HSE06 run on MnFe₂Co₄Ni₂ (P3m1) finished: net magnetic moment μ = 2.04 Bohr magnetons per atom
HISS run on CaVIrGe₂ (I-4m2) finished: net magnetic moment μ = 0.40 Bohr magnetons per atom
SCAN run on W₃CoNi₄ (P4/mmm), on the lattice of Fe3CoNi4 finished: net magnetic moment μ = 0.31 Bohr magnetons per atom
MGGAC run on Co5Si (Cmmm), spins ferromagnetic finished: net magnetic moment μ = 1.33 Bohr magnetons per atom
TASK run on CoNi (P-3m1) finished: net magnetic moment μ = 1.26 Bohr magnetons per atom; vs measured: CoNi (alloy, Fm-3m): saturation moment per atom 1.235 μB (magnetic induction)
r²SCAN run on Co₂Cu₇ (P-31m) finished: net magnetic moment μ = 0.37 Bohr magnetons per atom
N12 run on FeRuAg₂O₈ (I-4) finished: net magnetic moment μ = 0.13 Bohr magnetons per atom
mBEEF run on GdAuOS (Cmme) finished: net magnetic moment μ = 1.75 Bohr magnetons per atom
r²SCAN run on Cs₂CrClBr₅ (I4mm) finished: net magnetic moment μ = 0.23 Bohr magnetons per atom
r²SCAN run on CaCoS2O8 (C2/m), +0.5% uniaxial strain along [100] finished: net magnetic moment μ = 0.25 Bohr magnetons per atom
r²SCAN+SOC run on TiTaFeCo (F-43m), -1% biaxial strain in the (001) plane finished: net magnetic moment μ = 0.46 Bohr magnetons per atom
PBEsol run on CoPt₃Fe₄ (C2/m) finished: net magnetic moment μ = 1.69 Bohr magnetons per atom
PBE0 run on Na₃PuO₄ (Fmmm), +2.4% biaxial strain in the (001) plane finished: net magnetic moment μ = 0.38 Bohr magnetons per atom
rMS-RPBEl run on CrPd₃ (I4/mmm), -2.4% biaxial strain in the (001) plane, other dimensions held finished: net magnetic moment μ = 0.78 Bohr magnetons per atom
v2-sregTM run on Y2Nb3FeGe4 (C222) finished: net magnetic moment μ = 0.25 Bohr magnetons per atom
r²SCAN+D3(BJ) run on EuOBr (P4/nmm) finished: net magnetic moment μ = 2.00 Bohr magnetons per atom